Simulation summary

A Hf-for-In substitution in AlInZnTe₄ (space group I4̄, No. 82) (substitution level 1/5) was studied in DFT-LDA (remark: doubtful: the moment doesn't fit the electron count, so bands are partly filled on this k-mesh), where its calculated widest band gap in the vicinity of the Fermi level equals 1.176 eV and its calculated energy gap between occupied and unoccupied states equals 0.000 eV.
Within HLE17, N substituting for O in MgAc2NiO6 (space group Fm-3m) (1 in 24) is found to have a calculated widest band gap in the vicinity of the Fermi level of 0.802 eV and a calculated energy gap between occupied and unoccupied states of 0.000 eV.
Within SOGGA11-X, InGaAsSb (space group Pmm2) (remark: doubtful) is found to have a calculated widest band gap in the vicinity of the Fermi level of 1.386 eV and a calculated energy gap between occupied and unoccupied states of 1.386 eV.
Within GGA-PBEsol, a S-for-Cl substitution in SnCdCs₂Cl₆ (space group Fm3̄m, No. 225) (substitution level 1/18) is found to have a calculated widest band gap in the vicinity of the Fermi level of 1.144 eV and a calculated energy gap between occupied and unoccupied states of 0.000 eV.
A neutral Si-on-Ru antisite (site 1 of 3) in Ta2Ru3Si2 (space group R3m) (28-atom cell) was studied in HSE06 hybrid DFT, where its calculated widest band gap in the vicinity of the Fermi level equals 0.417 eV, its calculated energy gap between occupied and unoccupied states equals 0.000 eV and its max. atomic spin moment ms equals 0.192 Bohr magnetons.
BaB2SiSe6 (space group P1) was studied in r2SCAN meta-GGA, where its calculated widest band gap in the vicinity of the Fermi level equals 2.652 eV and its calculated energy gap between occupied and unoccupied states equals 2.652 eV.
A Se-for-C substitution in rhombohedral β-CuCNS (12.5% Se doping) was studied in CAM-B3LYP (remark: doubtful), where its calculated widest band gap in the vicinity of the Fermi level equals 3.945 eV. As measured, CuCNS (β, R3m) has an optical gap of 3.6 eV (p-type, absorption edge at 345 nm, diffuse reflectance).
A Cl-for-S substitution (next to 3 Cu and 1 Si) in Cu₂SiS₃ (space group Cm, No. 8) (substitution level 1/18) was studied in MS1, where its calculated widest band gap in the vicinity of the Fermi level equals 0.672 eV and its calculated energy gap between occupied and unoccupied states equals 0.672 eV. Experiment gives undoped Cu2SiS3 (Cc) a band gap of 2.56 eV (powder).
Within HSE06 hybrid DFT, a Si-for-Ge substitution in ZrGeO₄ (space group C2/c, No. 15) (substitution level 1/4) is found to have a calculated widest band gap in the vicinity of the Fermi level of 5.792 eV and a calculated energy gap between occupied and unoccupied states of 5.792 eV.
Within r2SCAN+D3(BJ), a B-for-Ge substitution in wurtzite-derived MgGeN₂ (substitution level 1/8) is found to have a calculated widest band gap in the vicinity of the Fermi level of 2.991 eV and a calculated energy gap between occupied and unoccupied states of 0.292 eV. In experiments on MgGeN2 (Pna21), the band gap is 4.28 eV (film, optical transmittance).
Within HISS, Mn substituting for Si (site 1 of 2) in α-Si3N4 (space group P31c) (1 in 24) is found to have a calculated widest band gap in the vicinity of the Fermi level of 2.577 eV, a calculated energy gap between occupied and unoccupied states of 2.577 eV, a total magnetic moment per cell of 3 Bohr magnetons and a max. atomic spin moment ms of 2.684 Bohr magnetons. As measured, undoped Si3N4 (P31c) has an optical gap of 5.6 eV (powder, diffuse reflectance edge).
Within HISS, Si substituting for Sn in Sr2SnO4 (space group P42/ncm) (1 in 4) is found to have a calculated widest band gap in the vicinity of the Fermi level of 5.652 eV and a calculated energy gap between occupied and unoccupied states of 5.652 eV. Measurements on undoped Sr2SnO4 (Cmce) find an optical gap of 4.6 eV (roughly, at an unstated temperature, by optical absorption).
Within DD-RSH-CAM, GeS₂ (space group Fdd2, No. 43) is found to have a calculated widest band gap in the vicinity of the Fermi level of 4.538 eV and a calculated energy gap between occupied and unoccupied states of 4.538 eV. As measured, GeS2 (amorphous, glass) has an optical gap of 3.2 eV (approximate).
Within HSE06 hybrid DFT, a Ga-for-Hg substitution in HgMg₂S₃ (space group Fdd2, No. 43) (substitution level 1/4) is found to have a calculated widest band gap in the vicinity of the Fermi level of 2.457 eV and a calculated energy gap between occupied and unoccupied states of 0.000 eV.
ZnGaInO₄ (space group R3m, No. 160) was studied in WC, where its calculated widest band gap in the vicinity of the Fermi level equals 1.294 eV and its calculated energy gap between occupied and unoccupied states equals 1.294 eV. In experiments on ZnGaInO4 (phase not stated), the band gap is 3.4 eV.
Within HSE03, a Sb-for-As substitution in tilasite (MgCaAsO₄F) (substitution level 1/4) is found to have a calculated widest band gap in the vicinity of the Fermi level of 5.358 eV and a calculated energy gap between occupied and unoccupied states of 5.358 eV.
MnAg₂GeS₄ (space group I4̄, No. 82) was studied in HSE06 hybrid DFT, where its calculated widest band gap in the vicinity of the Fermi level equals 2.319 eV, its calculated energy gap between occupied and unoccupied states equals 2.319 eV and its max. atomic spin moment ms equals 4.416 Bohr magnetons.
Within HSE06+D3(BJ), a Br-for-Te substitution (site 1 of 3) in ordered GaTe₀.₃₇₅Se₀.₅S₀.₁₂₅ (space group P1, No. 1) (substitution level 1/6) is found to have a calculated widest band gap in the vicinity of the Fermi level of 0.748 eV and a calculated energy gap between occupied and unoccupied states of 0.000 eV.
Within DFT-LDA, a neutral N vacancy (next to 2 Ga, 1 Mg and 1 Sn) in MgGaSnN3 (space group Cc) (36-atom cell) is found to have a calculated widest band gap in the vicinity of the Fermi level of 1.826 eV and a calculated energy gap between occupied and unoccupied states of 0.000 eV.
PbN2S2 (space group P212121) was studied in DFT-LDA, where its calculated widest band gap in the vicinity of the Fermi level equals 1.063 eV and its calculated energy gap between occupied and unoccupied states equals 1.063 eV.
A neutral O vacancy (site 3 of 4) in BaPbZr2O6 (space group Cm) (30-atom cell) was studied in HSE06 hybrid DFT, where its calculated widest band gap in the vicinity of the Fermi level equals 2.237 eV and its calculated energy gap between occupied and unoccupied states equals 2.212 eV.
Within HSE06 hybrid DFT, a P-for-Se substitution in ordered CdS₀.₅Se₀.₅ (space group P4̄m2, No. 115) (substitution level 1/8) (remark: doubtful: the cells may be in different spin or electronic states, so their differences needn't come from the stated change) is found to have a calculated widest band gap in the vicinity of the Fermi level of 1.125 eV.
A Cu-for-Si substitution in CdSiP₂ (space group I4̄2d, No. 122) (substitution level 1/10) was studied in HSEsol (remark: doubtful: the moment doesn't fit the electron count, so bands are partly filled on this k-mesh), where its calculated widest band gap in the vicinity of the Fermi level equals 1.335 eV, its calculated energy gap between occupied and unoccupied states equals 0.000 eV, its total magnetic moment per cell equals 0.750 Bohr magnetons and its max. atomic spin moment ms equals 0.132 Bohr magnetons. Experimentally, undoped CdSiP2 (chalcopyrite, I-42d) has a band gap of 2.2 eV (0 K).
Within HSE06 hybrid DFT, a Rh-for-Zn substitution in LN-type TiZnO₃ (substitution level 1/8) (remark: doubtful: the run may have ended in a false, metastable or unconverged electronic or spin state) is found to have a calculated widest band gap in the vicinity of the Fermi level of 2.665 eV, a calculated energy gap between occupied and unoccupied states of 0.000 eV and a max. atomic spin moment ms of 0.543 Bohr magnetons. In experiments on undoped TiZnO3 (R-3), the band gap is 3.1 eV.